First-principles data

## BaMn$_2$V$_2$O$_8$ (I4$_1$/acd)
r2SCAN+U results
shear modulus: 40 GPa
Young's modulus: 105 GPa

## wurtzite zinc(II) selenide (P6$_3$mc)
DD-r2SCANH with spin-orbit coupling results
computed band gap: 2.75 eV
measured: band gap 2.8 eV (wurtzite, 0 K, direct)

## B1 neodymium monotelluride
r2SCAN+rVV10 results
volume: 31.7 Å³ per atom
measured: volume 30.99 Å³/atom (diffraction)

## ordered Hg$_{0.25}$Zn$_{0.75}$S (Pmn2$_1$)
r2SCAN meta-GGA results
computed band gap: 1.75 eV